Simulation summary

Q: What does BEEF-vdW give for Ga2Hf8SiGe (space group P422, no. 89)?
A: The E_f is -0.53 eV per atom.

Task: estimate the HSE06+D3 result for sulfur (S) (space group P3221, no. 154) (uniaxially strained by +0.75% along [0001]).
Answer: volume per atom 27.0 Å³ per atom
Experiment gives unstrained S (Fddd) a volume of 25.76 Å³/atom (298 K, diffraction).

Q: What does DFT-PBEsol give for ZrMgNa2S4 (space group P2/m, no. 10)?
A: The average electron effective mass is 0.52 mₑ.

Q: What does DFT-HSE06 give for AlCuAuHf (space group F-43m, no. 216)?
A: The calculated electronic band gap is 0.00 eV.